{"formula": "FrRb2TaTe4", "sg": "I-42m", "xc": "DFT-r2SCAN", "unit cell dimension a [angstrom]": 8.876, "c-axis lattice parameter [angstrom]": 9.419}
{"formula": "PbCd2Se3", "sg": "C2/c", "case": "(010) surface, 6.2 Å film", "xc": "MACE-MPA-0 (machine-learned potential)", "E_surf [J/m^2]": 0.3}
{"formula": "Sr3Au2Ge2", "sg": "C2/m", "case": "(001) surface, 21.7 Å film", "xc": "DFT-PBEsol", "E_surf [J/m^2]": 0.8}
{"formula": "CuBSSe", "sg": "I212121", "case": "S-site P, 1 out of 8", "xc": "DFT-r2SCAN", "total spin moment m_s of the cell [μB]": 1, "largest local magnetic moment (spin contribution) [μB]": 0.157}
{"formula": "AlGa3S6", "sg": "Cm", "xc": "vdW-DF2", "average volume per atom [A^3/atom]": 26}
{"formula": "InGa3P3Sb", "sg": "Pmm2", "xc": "DFT-r2SCAN", "calculated maximum gap around the Fermi energy [eV]": 0.320, "calculated highest occupied to lowest unoccupied eigenvalue gap [eV]": 0.320}
{"formula": "RuRhPtAl3", "sg": "Amm2", "xc": "DFT-r2SCAN", "E_f [eV/atom]": -1.1}
{"formula": "rhombohedral Ni3C", "case": "C-site Cl, 1 out of 8", "xc": "DFT-PBEsol", "substitutional energy [eV]": 2.5}
{"formula": "RhCo", "sg": "P4mm", "case": "(110) slab, d_slab = 5.5 Å", "xc": "DFT-PBEsol", "net magnetic moment μ [Bohr magnetons per atom]": 1.1}
{"formula": "Hf2ZrZnP", "sg": "Cmc21", "xc": "GAM", "remark": "doubtful: it relaxed to a cell whose proportions differ from the given one's by over 8%", "E_f [eV/atom]": -0.4}
{"formula": "V2Sn3Se10", "sg": "C2/m", "xc": "DFT-r2SCAN", "remark": "doubtful: it includes the strain energy of another functional's geometry", "E_f [eV/atom]": -0.5}
{"formula": "Ga3Al2As3Sb2", "sg": "Cm", "case": "As-site Te (next to 1 Al and 3 Ga), 1 out of 9", "xc": "DFT-HSE06", "remark": "doubtful: it includes the strain energy of another functional's geometry", "substitutional energy [eV]": 1.2}
{"formula": "FePt3Ni8", "sg": "P2/m", "case": "neutral Ni vacancy (site 1 of 5), 24-atom cell, from the pure elements", "xc": "r2SCAN+rVV10", "defect formation enthalpy ΔH_f [eV]": 1.6}
{"formula": "Ti2Te", "sg": "I4/mmm", "case": "Pb substituting for Ti, 1 in 18", "xc": "r2SCAN+SOC", "remark": "doubtful: it includes the strain energy of another functional's geometry", "substitutional energy [eV]": 2.2}
{"formula": "CoSe2", "sg": "Fd-3m", "xc": "DFT-r2SCAN", "electronic density of states near the Fermi level (within about 0.4 eV) [states/eV per atom]": 0.603}
{"formula": "Pb5S2Se3", "sg": "Immm", "case": "(010) slab, d_slab = 12.1 Å", "xc": "DFT (LDA)", "remark": "doubtful: it includes the strain energy of another functional's geometry", "E_surf [J/m^2]": 0.4}
{"formula": "Ti4MoIr3", "sg": "I4/mmm", "xc": "r2SCAN+SOC", "remark": "doubtful: it includes the strain energy of another functional's geometry", "E_f [eV/atom]": -0.9}
{"formula": "Mg3YSc3", "sg": "P63/m", "xc": "DFT-r2SCAN", "average volume per atom [A^3/atom]": 25}
{"formula": "In4GaAs5", "sg": "I-4", "measured": "In0.8Ga0.2As (alloy, zinc blende, F-43m): band gap = 0.51 eV (film, 300 K, photoluminescence)", "xc": "HSEsol", "calculated bandgap energy [eV]": 0.4}
{"formula": "TaTi2Si3", "sg": "P2/m", "xc": "PET-OMAD-S (machine-learned potential)", "modulus of rigidity (Hill average) [GPa]": 54.71, "Hill Young's modulus E_H [GPa]": 145.9, "Voigt-Reuss-Hill Poisson ratio ν_VRH": 0.334, "polycrystalline longitudinal sound velocity [km s⁻¹]": 5.677, "transverse elastic wave velocity in the polycrystal [km s⁻¹]": 2.836, "θ_D from the mean sound velocity [K]": 386.8}
{"formula": "CsPbCl2Br", "sg": "P4/mbm", "case": "(100) slab, d_slab = 7.7 Å", "xc": "N12-SX", "CBM depth below vacuum [eV]": 2.7}
{"formula": "Zr5Sn3C", "sg": "P63/mcm", "case": "Sn-site Pb, 1 out of 12", "xc": "DFT-HSE06", "substitutional energy [eV]": 0.7}
{"formula": "SnCdSSe", "sg": "Pmmn", "xc": "DFT-PBEsol", "average volume per atom [A^3/atom]": 23}
{"formula": "TiMoAlN", "sg": "P-3m1", "case": "N-site Cl (next to 6 Mo), 1 out of 8", "xc": "HSEsol+SOC", "electronic density of states near the Fermi level (within about 0.4 eV) [states/eV per atom]": 0.367}
{"formula": "Au5Cu4", "sg": "I4/mmm", "case": "(001) slab, d_slab = 7.3 Å", "xc": "DFT-HSE06", "calculated bandgap energy [eV]": 0.0}
{"formula": "Ni2AuZn", "sg": "Pmmn", "xc": "GAM", "electronic density of states near the Fermi level (within about 0.2 eV) [states/eV per atom]": 0.774}
{"formula": "Ge4STe3", "sg": "Cm", "xc": "optB86b-vdW", "calculated maximum gap around the Fermi energy [eV]": 0.297, "calculated highest occupied to lowest unoccupied eigenvalue gap [eV]": 0.297}
{"formula": "CsRb2Ag3As2", "sg": "R-3m", "xc": "DFT-PBEsol", "effective mass of electrons [m_0]": 0.28}
{"formula": "Mg2GeO4", "sg": "Fddd", "case": "(001) surface, 5.4 Å film", "xc": "DFT-r2SCAN", "valence band maximum below the vacuum level [eV]": 6.9}
{"formula": "chalcopyrite ZnGeAs2", "sg": "I-42d", "case": "Ni substituting for Ge, 1 in 8", "measured": "undoped ZnGeAs2 (chalcopyrite, I-42d): band gap = 1.15 eV (at Γ)", "xc": "r2SCAN+rVV10", "calculated maximum gap around the Fermi energy [eV]": 0.286, "calculated highest occupied to lowest unoccupied eigenvalue gap [eV]": 0.000}
{"formula": "UO2F2", "sg": "R-3m", "case": "sheet, 1 layer", "xc": "r2SCAN+D3(BJ)", "CBM depth below vacuum [eV]": 6.4}
{"formula": "Ti2Co3NiSi3Ge", "sg": "P1", "xc": "DFT-HSE06", "electronic density of states near the Fermi level (within about 0.4 eV) [states/eV per atom]": 0.401, "E_mix (ref. Ti2Co3NiSi4 and Ti2Co3NiGe4, both C222) [meV/atom]": 1.862}